Simulation summary

CuMoO4 (C2/c) was studied in HSE06 (remark: doubtful), where its theoretical electronic band gap equals 2.5 eV.

Within r²SCAN, brownmillerite Fe2Sr2O5 (Pbcm) (ε = +1.6% along [010], all other strain components zero) is found to have a net magnetic moment μ of 1.1 μ_B/atom.

AuCd-type PtMo (+0.5% [100] uniaxial strain) was studied in PET-MAD-S 1.6 (machine-learned potential), where its mean atomic volume equals 15 Å^3/atom.

Cu2BaO2 (I41/amd) (+1% [100] uniaxial strain) was studied in optB88-vdW, where its CBM effective mass equals 0.32 m_0.

Within r2SCAN+rVV10, PbS (P21/m) (on the lattice of SnS) is found to have a theoretical electronic band gap of 1.1 eV. Experimentally, unstrained PbS (phase not stated) has a band gap of 0.41 eV (direct, bulk).

ZrVS2Se2 (P-6m2) (on the lattice of MoVS2Se2) was studied in HSE06+D3(BJ), where its net magnetic moment μ equals 0.2 μ_B/atom.

AgVZr2 (P4/mmm) was studied in LAK, where its average DOS within approximately ±0.2 eV of the Fermi level equals 1.043 states/eV per atom and its average Fermi velocity equals 2.897 10⁵ m/s.

Within HSE06, Cu4W (I4/m) is found to have an average DOS within approximately ±0.2 eV of the Fermi level of 0.459 states/eV per atom.

Within GGA-PBEsol, BeCd6Te7 (R3) (on the lattice of BeHg6Te7) is found to have a second-order elastic constant C33 of 71.99 GPa, a second-order elastic constant C44 of 14.80 GPa, a Poisson's ratio (Voigt–Reuss–Hill average) of 0.319, a v_L (polycrystal) of 3.311 km s⁻¹, a polycrystalline shear wave velocity of 1.709 km s⁻¹ and a θ_D from elastic constants of 178.8 K.

Within GGA-PBEsol, CoCu2I4 (Fmm2) (remark: doubtful: two programs disagree under PBEsol) is found to have an imaginary refractive index (589 nm) of 0.547.

W3Ti2Ta3 (Immm) was studied in HSE06, where its mean atomic volume equals 17 Å^3/atom.

Within MACE-MPA-0 (machine-learned potential), Pt2NpGe2 (I4/mmm) (remark: not the ground state) is found to have a wavenumber of the lowest-lying optical phonon at the Brillouin zone centre (negative if imaginary) of 48.43 cm⁻¹.

TaCrMg2N4 (P2/m) was studied in SevenNet-0 (machine-learned potential), where its mean atomic volume equals 10 Å^3/atom.

GaLaOSe2 (P4/nmm) was studied in GGA-PBEsol, where its m_h* (harmonic average over directions) equals 0.427 m_0.

Within PET-OMat-S (machine-learned potential), Pt9FeCr2 (P4/mmm) is found to have a wavenumber of the lowest-lying optical phonon at the Brillouin zone centre (negative if imaginary) of 58.40 cm⁻¹.

Within HSE06, rutile molybdenum dioxide (P42/mnm) is found to have an average DOS within approximately ±0.2 eV of the Fermi level of 0.081 states/eV per atom, a near-E_F spin polarization of 100 % and a largest atomic spin magnetic moment of 1.378 μB.

Within PET-OMat-S+D3(BJ) (machine-learned potential), Be2Cd5S6Se (R3m) is found to have a mean atomic volume of 22 Å^3/atom.

SnPtZr6 (Pm-3) was studied in GGA-PBEsol, where its enthalpy of formation equals -0.5 eV/atom.

PtIrZn6 (P4/mmm) was studied in SevenNet-l3i5 (machine-learned potential), where its wavenumber of the lowest-lying optical phonon at the Brillouin zone centre (negative if imaginary) equals 57.82 cm⁻¹.

scandia (Sc2O3) (C2/m) (shear strain of +2.4% between the [001] and [010] directions) was studied in GGA-PBEsol, where its CBM effective mass equals 2.47 m_0.

C9H5N (P-1) (at 0.5 GPa) was studied in GW (G₀W₀@r2SCAN), where its theoretical electronic band gap equals 5.1 eV.

MoW2Se4Te2 (P3m1) was studied in PBEsol+DMFT, where its maximum PM-phase persistent d-shell moment equals 0.000 μB and its instantaneous d-shell moment (maximum over sites) equals 1.756 μB.

Lu2La2SiGeO (Cmcm) was studied in HISS, where its theoretical electronic band gap equals 0.0 eV.

Within optB86b-vdW, MnSO4 (Cmcm) (-3.6% biaxial strain in the (001) plane, other dimensions held) is found to have a theoretical electronic band gap of 1.3 eV.

Within HSE06+D3, C10H5Cl2NO2 (P-1) (at 2 GPa) (remark: doubtful) is found to have a CBM effective mass of 5.68 m_0.

Nb9V (P4/mmm) was studied in GFN1-xTB (tight binding), where its mean atomic volume equals 18 Å^3/atom.

Within optB88-vdW, InCu6Au (P-6m2) is found to have a theoretical electronic band gap of 0.0 eV.

Within HISS, PdRh5 (P-3m1) is found to have an average DOS within approximately ±0.2 eV of the Fermi level of 0.798 states/eV per atom.

Ca5Au4Ga (P4/mmm) was studied in rSCAN (remark: doubtful: it includes the strain energy of another functional's geometry), where its enthalpy of formation equals -0.7 eV/atom.

hexagonal diamond silicon was studied in LDA, where its theoretical direct gap E_g,dir equals 0.988 eV. Measurements on Si (phase not stated) find a smallest direct gap of 3.4 eV (4 K).

Within r2SCAN+D3(BJ)-ATM, C6Cl2N4S2 (P21/c) (at 6 GPa) is found to have a mean atomic volume of 13 Å^3/atom. Measurements on C6Cl2N4S2 (P21/c) at ambient pressure find a volume of 15.53 Å³/atom (293 K, diffraction).

Sn2Rh (I4/mcm) (+1% biaxial strain parallel to (110)) was studied in MACE-MPA-0 (machine-learned potential), where its mean atomic volume equals 20 Å^3/atom. Experiment gives unstrained Sn2Rh (I4/mcm) a volume of 19.37 Å³/atom (diffraction).